Computed values

When LiO₆RuScTi (#4) is calculated with PBEsol+DMFT, the largest screened d-shell local moment in the paramagnetic phase is 1.682 Bohr magnetons and the maximum short-time (τ = 0) d-shell moment is 2.049 Bohr magnetons.
We ran PBEsol on Co₈TaTi₃ (#115) and found that its near-Fermi-level density of states (DOS, window half-width ≈ 0.4 eV) is 1.404 states/eV per atom, its electron spin polarization in an energy window around E_F is -6.27 % and its maximum site-projected spin moment is 0.202 Bohr magnetons.
When a neutral Si vacancy (6-fold site) in HfIr6Si4 (P-6m2) (33-atom cell) is calculated with HSE06, the near-Fermi-level density of states (DOS, window half-width ≈ 0.4 eV) is 0.260 states/eV per atom.
When Pt on the Pd site (PtPd) in Pd₂ScZn₃ (#191) (8.33% Pt-doped) is calculated with r2SCAN+SOC, the near-Fermi-level density of states (DOS, window half-width ≈ 0.4 eV) is 0.512 states/eV per atom.
We ran HSE06 on BaCo₄P₄Y (#123) and found that its calculated band gap is 0.00 eV.
When a neutral Pt-site vacancy (VPt) (next to 7 Ag and 5 Pt) in Ag₅Pt₇ (#10) (cell size N_atoms = 24) is calculated with HSE03, the near-Fermi-level density of states (DOS, window half-width ≈ 0.4 eV) is 0.590 states/eV per atom.
We ran rev-vdW-DF2 on a freestanding sheet of orthorhombic SeSn (#62) (3 layers thick) and found that its calculated band gap is 0.69 eV. Measurements on SeSn (alpha phase monolayer, staggered black-phosphorus type, Pnma) find a band gap of 2.12 eV (monolayer, film, 4.2 K, scanning tunneling spectroscopy).
When a neutral S-site vacancy (VS) (site 8 of 8) in a sheet of ordered Hf₀.₂₅Zr₀.₅Ti₀.₂₅S₂ (cell size N_atoms = 36) is calculated with r2SCAN (remark: doubtful), the workfunction is 5.25 eV.
When neutral antisite Mg on the Si sublattice (MgSi) (9-fold site) in MgPt₄ScSi₂ (#38) (24 atoms per supercell, pure elements as reference) is calculated with PET-OMat-S (machine-learned potential), the energy of formation is 0.77 eV.
When the (100) surface of Pd2Au2Bi (P4/mbm) (7.2 Å film) is calculated with HSE06 (remark: doubtful: the cells may differ in a second way, such as a distortion that only some of them made, so their differences needn't come from the stated change), the workfunction is 4.17 eV.
When a (1 0 0)-oriented CsGeS₅Ta surface (#2) (13.2 Å thick film) is calculated with HSE06, the electron affinity χ is 3.64 eV.
We ran PBEsol on a neutral O-site vacancy (VO) (next to 2 Li, 1 Nb and 1 Ta) in ordered LiTa₀.₅Nb₀.₅O₃ (#25) (cell size N_atoms = 40) (remark: doubtful: the moment doesn't fit the electron count, so bands are partly filled on this k-mesh) and found that its total spin magnetic moment of the cell is 1.114 Bohr magnetons and its maximum site-projected spin moment is 0.145 Bohr magnetons.
When Si on the Ga site (SiGa) in ordered Ca₂AgIn₀.₅Ga₀.₅ (#166) (1 out of 4) is calculated with PBEsol, the near-Fermi-level density of states (DOS, window half-width ≈ 0.4 eV) is 0.605 states/eV per atom.
When ILaPt (#164) is calculated with PET-MAD-S 1.6+D3(BJ) (machine-learned potential) (remark: doubtful: it relaxed to a cell whose proportions differ from the given one's by over 8%), the Voigt–Reuss–Hill shear modulus is 7.75 GPa, the E_Hill is 21.49 GPa, the elastic stiffness coefficient c11 is 63.44 GPa, the elastic stiffness coefficient c12 is 52.46 GPa, the elastic stiffness coefficient c13 is 14.66 GPa and the elastic stiffness coefficient c33 is 31.70 GPa.
We ran r2SCAN on a neutral S-site vacancy (VS) in Ba₃OS₂ (#164) (cell size N_atoms = 24) and found that its mean radial shift ⟨Δr⟩ of the defect's first neighbours (negative if inward) is 0.058 Å and its largest host-atom relaxation distance is 0.119 Å.
When a (1 0 1)-oriented Cu₄Pd₅W surface (#123) (11.0 Å thick film) is calculated with SOGGA, the workfunction is 4.68 eV.
We ran PBEsol on a (1 0 0)-oriented Ag₂BaHfSe₄ surface (#23) (10.0 Å thick film) and found that its valence band maximum below the vacuum level is 5.56 eV.
We ran N12 on Br₆GeSbTl (#149) and found that its effective mass of electrons is 0.46 m_0.
When Hf on the Mo site (HfMo) (site 2 of 2) in beta′-MoO₃ (1 out of 8) is calculated with LDA, the total spin magnetic moment of the cell is 2 Bohr magnetons and the maximum site-projected spin moment is 0.528 Bohr magnetons.
We ran HSE06 on the neutral N interstitial (Nᵢ) in ordered PdIn₀.₇₅Al₀.₂₅ (#146) (32 atoms per supercell, pure elements as reference) (remark: doubtful: it includes the strain energy of another functional's geometry) and found that its energy of formation is 2.78 eV.
When Al substituting for Zn in MgSc2Zn (P4mm) (1 in 8) is calculated with HSE06, the substitutional energy is -0.15 eV.
We ran r2SCAN+rVV10 on a (0 1 0)-oriented MgO₂Sn surface (#40) (9.3 Å thick film) and found that its calculated minimum direct band gap is 2.010 eV.
We ran HSE06 on a neutral P-site vacancy (VP) (5-fold site) in Ca₂P₃Rh₇Sc (#119) (cell size N_atoms = 26) and found that its near-Fermi-level density of states (DOS, window half-width ≈ 0.4 eV) is 0.444 states/eV per atom.
We ran LDA on rock salt CTi (#225) and found that its near-Fermi-level density of states (DOS, window half-width ≈ 0.4 eV) is 0.161 states/eV per atom.
When Te substituting for Br in Li2ClBr (P-4m2) (1 in 8) is calculated with PBEsol+SOC, the total spin magnetic moment of the cell is 0.998 Bohr magnetons, the maximum site-projected spin moment is 0.397 Bohr magnetons and the largest single-atom μ_orb (magnitude) is 0.373 Bohr magnetons.
When the neutral Li interstitial (Liᵢ) in M-carbon (C) (#12) (cell size N_atoms = 32) is calculated with PBEsol, the largest host-atom relaxation distance is 0.329 Å.
We ran r2SCAN+D3(BJ) on the neutral C interstitial (Cᵢ) in Ag₅Al₄ (#139) (Al-rich environment, 27 atoms per supercell) and found that its energy of formation is 1.89 eV.
We ran r2SCAN+SOC on the (010) surface of Hg2ZnTe3 (Cc) (20.3 Å film) (remark: doubtful: it includes the strain energy of another functional's geometry) and found that its surface formation energy is 0.23 J m⁻².
When the (11-20) surface of TlMnAsI6 (P312) (7.3 Å film) is calculated with PET-OMat-S (machine-learned potential), the surface formation energy is 0.01 J m⁻².
When a (112̄0)-oriented F₆NiPd surface (#148) (7.4 Å thick film) is calculated with HISS, the valence band maximum below the vacuum level is 11.22 eV.
We ran r2SCAN-L on O₆Rh₂Sr (#162) and found that its mean atomic volume is 13.9 Å3/atom.
We ran SCAN+rVV10 on Sc on the W site (ScW) in O₂W (#225) (1 out of 8) and found that its near-Fermi-level density of states (DOS, window half-width ≈ 0.4 eV) is 1.055 states/eV per atom.